1. As4BeHgSn2 [I-4, No. 82]: PET-OMat-S+D3(BJ) (machine-learned potential) lowest optical-branch frequency at the BZ center (negative for an imaginary mode) 39.87 1/cm, average κ_L at room temperature 3.816 W/(m K), basal-plane (⊥ c) lattice thermal conductivity at room temperature 4.246 W/(m K), κ_ph ∥ c at room temperature 2.956 W/(m K), direction-averaged lattice contribution to the thermal conductivity at room temperature with every element isotopically pure 3.876 W/(m K)
2. Ga2S3 [Imm2, No. 44]: PBEsol mean atomic volume 21.2 Å3/atom [observed: Ga2S3 (Cc): volume 21.34 Å³/atom (294 K, diffraction)]
3. BiZnZr [P4/nmm, No. 129]: PBEsol DOS within ~0.4 eV of E_F 0.484 states/eV per atom, highest Γ-point phonon frequency of the simulation cell 237.7 1/cm
4. AuCo2Hf [P4/mmm, No. 123]: PBEsol speed of sound (longitudinal, polycrystalline) 4.917 km/s, transverse elastic wave velocity in the polycrystal 2.750 km/s, θ_D^el 379.7 K